| Formula | Symmetry | Case | Functional | Result | experiment |
|---|---|---|---|---|---|
| Sr₂SnO₄ | P4₂/ncm | Ta_Sn defect, 1 of 4 replaced | HSE06 | calculated widest band gap in the vicinity of the Fermi level 4.312 eV; calculated energy gap between occupied and unoccupied states 0.000 eV | undoped Sr2SnO4 (Cmce): optical gap = 4.6 eV (roughly, at an unstated temperature, by optical absorption) |
| BaSrAg₂Zn₂ | P3̄m1 | (112̄0)-oriented surface, film thickness 4.6 Å | HSE06 | vacuum work function 3.20 eV | - |
| HfTa₄Nb₅ | P4/mmm | (110)-oriented surface, film thickness 9.3 Å | r2SCAN+SOC | vacuum work function 4.68 eV | - |
| Ga₆P₅Sb | Cm | - | MACE-MPA-0+D3(BJ) (machine-learned potential) | average volume per atom 21.2 Å^3/atom | - |
| FePd₂O₆ | P3̄1m | sheet, layer count 3 | LDA+U | vacuum work function 7.47 eV | - |
| NiAuZn3 | P21/m | (010) surface, 7.3 Å film | r²SCAN | vacuum work function 4.50 eV | - |
| Ge9C | R3m | (11-20) surface, 7.8 Å film | LDA | vacuum work function 4.44 eV | - |
| RbAgHgSe₂ | C2/m | Cd_Ag defect, 1 of 6 replaced | HSE06 | calculated widest band gap in the vicinity of the Fermi level 0.768 eV; calculated energy gap between occupied and unoccupied states 0.000 eV | - |